Calculated properties

formula & symmetry & case & functional & remark & result & measured \\
\hline
zirconium tungsten molybdenum sulfide ZrWMo2S8 & P3m1 & neutral sulfur vacancy defect (site 4 of 8), 36 atoms per supercell & r2SCAN+rVV10 & - & mean outward shift of the defect site's first shell of neighbours 0.029 Å; largest shift of a host atom 0.124 Å & - \\
zirconium copper antimonide Zr5CuSb3 & P6_3/mcm & hafnium atom occupying a zirconium lattice site (8-fold site), on 1 of 20 sublattice sites & r2SCAN+SOC & - & density of states within about 0.4 eV of the Fermi level 0.547 states/eV per atom & - \\
magnesium gold antimonide MgAuSb & F-43m & (110) surface plane, slab thickness = 13.7 Å & SevenNet-l3i5 (machine-learned potential) & - & surface energy 0.4 J/m2 & - \\
RbCaCO3F & P-6m2 & - & DFT-PBEsol & - & lowest optical phonon at the zone centre (negative if imaginary) 32.89 cm⁻¹ & - \\
InLaPo2 & Amm2 & thallium atom occupying an indium lattice site, on 1 of 6 sublattice sites & PET-MAD-S 1.6 (machine-learned potential) & - & substitution energy 0.0 eV & - \\
NiTeO4 & Imma & (110) surface, 4.3 Å film & DFT-HSE06 & not the ground state & surface energy 0.7 J/m2 & - \\
Hf4NbCN4 & Cm & - & DFT-HSE06 & - & density of states within about 0.4 eV of the Fermi level 0.284 states/eV per atom & - \\
cesium indium bismuth iodide Cs2InBiI6 & R-3 & - & PBEsol+D3 & doubtful: it includes the strain energy of another functional's geometry & energy of formation -1.2 eV/atom & - \\
intermetallic CaAuAl & Pnma & - & DFT-PBEsol & - & density of states within about 0.4 eV of the Fermi level 0.450 states/eV per atom & - \\
Sc5SbBi4 & Immm & neutral scandium vacancy defect (site 1 of 3), 30 atoms per supercell & OFR2 & - & density of states within about 0.4 eV of the Fermi level 0.316 states/eV per atom & - \\
lithium cobalt tin sulfide Li2CoSnS4 & Pc & nickel atom occupying a lithium lattice site (site 2 of 2), on 1 of 8 sublattice sites & DFT-r2SCAN & - & substitution energy 2.3 eV & - \\
intermetallic IrCo7Ni2 (110) surface & C2/m & slab thickness = 9.8 Å & DFT-r2SCAN & - & work function 4.5 eV & - \\
copper hafnium selenide Cu2HfSe3 & C2/m & (110) surface plane, slab thickness = 3.7 Å & DFT-HSE06 & - & mean distance to the nearest neighbour 2.372 Å; distance between the film's outermost nuclei 4.353 Å; shortest distance between two atoms 2.329 Å & - \\
Rb3As2 & C2/c & (110) surface, 18.9 Å film & r2SCAN+SOC & - & work function 1.9 eV & - \\
sodium titanium nickel sulfide Na2TiNi2S4 & C2/m & (010) surface plane, slab thickness = 3.5 Å & DFT-r2SCAN & - & surface energy 0.4 J/m2 & - \\
intermetallic Nb3Mn8In & P3m1 & tantalum atom occupying a niobium lattice site (next to 1 In, 12 Mn and 3 Nb), on 1 of 9 sublattice sites & DFT-PBEsol & doubtful & net spin moment of the cell 1.894 μB & - \\
AgSbO3 & C2/m & neutral oxygen vacancy defect (site 2 of 2), 30 atoms per supercell, pure elements as reference & DFT-PBEsol & - & defect formation energy 2.9 eV & - \\
Nb2CN & P3m1 & neutral Nb vacancy (site 2 of 4), 32-atom cell & HISS & - & density of states within about 0.4 eV of the Fermi level 0.259 states/eV per atom & - \\
intermetallic La3Co (100) surface & Pnma & slab thickness = 10.4 Å & DFT-r2SCAN & - & work function 3.0 eV & - \\
inverse Heusler Mn2CoGa & F-43m & Mo substituting for Mn (next to 4 Co and 4 Mn), 1 in 16 & PET-OMat-S (machine-learned potential) & - & substitution energy 0.2 eV & - \\
Pd4Sr2P3Sb & P-4m2 & cadmium atom occupying an antimony lattice site, on 1 of 4 sublattice sites & DFT-PBEsol & - & density of states within about 0.4 eV of the Fermi level 0.498 states/eV per atom & - \\
phi-In2Ag & - & - & DFT-r2SCAN & - & lattice constant a 6.894 Å; lattice constant c 5.658 Å; density 8.335 g/cm³; mean distance to the nearest neighbour 2.921 Å; shortest distance between two atoms 2.829 Å & a = 6.883, c = 5.615 Å (CuAl2 type) \\
Bi2Te3-type In2Te3 & R-3m & niobium atom occupying an indium lattice site, on 1 of 14 sublattice sites & r2SCAN+rVV10 & - & substitution energy -0.1 eV & - \\
intermetallic Y4Co4Ga & C2/m & - & DFT-PBEsol & - & lattice constant a 10.02 Å; lattice constant b 4.012 Å; lattice constant c 8.745 Å; density 6.668 g/cm³; mean distance to the nearest neighbour 2.532 Å; β of the conventional cell 110.6 ° & a = 10.233, b = 4.115, c = 8.811 Å (single-crystal and powder diffraction, on the paper's own axes) \\
EuPdP & P63/mmc & - & PBEsol+U+SOC & - & theoretical band gap 0.0 eV & - \\
Sc3Pd2Cu & P-3m1 & - & MACE-MPA-0 (machine-learned potential) & - & bulk modulus 89 GPa & - \\
scandium platinum silicide ScPt2Si & Cmcm & (010) surface plane, slab thickness = 4.9 Å & DFT-r2SCAN & - & mean distance to the nearest neighbour 2.476 Å; distance between the film's outermost nuclei 3.127 Å; shortest distance between two atoms 2.369 Å & - \\
Y2Sc2GaN5 & R-3m & - & DFT-PBEsol & - & theoretical widest gap near the Fermi level 0.283 eV; theoretical gap between filled and empty levels 0.283 eV & - \\
SrSb2Se4 & Fdd2 & neutral Sr vacancy, 28-atom cell, from the pure elements & DFT-PBEsol & doubtful & defect formation energy 4.8 eV & - \\
intermetallic YbPt3 & Pm-3m & - & DFT-PBEsol & - & Poisson's ratio (Hill average) 0.323; longitudinal speed of sound in a polycrystal 3.941 km/s; transverse speed of sound in a polycrystal 2.014 km/s; elastic Debye temperature 264.1 K & - \\
intermetallic YAl (001) surface & Cmcm & slab thickness = 4.4 Å & DFT-PBEsol & - & density of states within about 0.2 eV of the Fermi level 1.225 states/eV per atom & - \\
potassium gold chloride KAuCl4 & P2_1/c & (001) surface plane, slab thickness = 18.1 Å & r2SCAN+SOC & doubtful: it includes the strain energy of another functional's geometry & surface energy 0.1 J/m2 & - \\